Q: What does r2SCAN+rVV10 give for Rb2PbCl6 in Fm-3m?
A: The ΔHf is -1.6 eV/atom.
Experimentally, it has a formation enthalpy of -1293 kJ/mol (single crystal, 298 K).

Q: What does r²SCAN give for La3FeN4 in Pmmm?
A: The computed Eg is 0.0 eV.

Q: What does r²SCAN give for CaThBe2Si2 in P-3m1?
A: The net magnetization is 0.0 μB per atom.

Q: What does a learned potential, Reuss's bound at 300 K, on a structure that the potential relaxed and DFT didn't give for LiLuMg2Si2 in P-3m1?
A: The Reuss bulk modulus at room temperature from a machine-learning interatomic potential is 62.3 GPa.

Task: estimate the PBEsol with the coupling to phonons result for CuPSe3 in P-31m.
Answer: Sommerfeld coefficient 19.55 mJ/(mol K²)

Q: What does r²SCAN give for Y2BeO4 in Pnma (temperature: 300)?
A: The lattice thermal conductivity along the most conductive direction at room temperature (BTE, r2SCAN) is 4.74 W/m-K, the isotropic average of the lattice thermal conductivity tensor at room temperature without isotopic disorder (phonon Boltzmann equation, r2SCAN meta-GGA) is 3.64 W/m-K, the relative weight of four-phonon processes in the scattering of heat-conducting phonons at room temperature (r2SCAN Boltzmann transport) is 15 % and the MFP below which phonons contribute 50% of κ_lat at room temperature (r²SCAN, BTE) is 22.7 nm.

Q: What does r²SCAN give for NaLi2Ge in Fm-3m?
A: The volume is 18 A^3/atom.

Q: What does r²SCAN give for Na2Au in I4/mcm?
A: The volume is 25 A^3/atom.
In experiments on it, the volume is 25.31 Å³/atom (diffraction).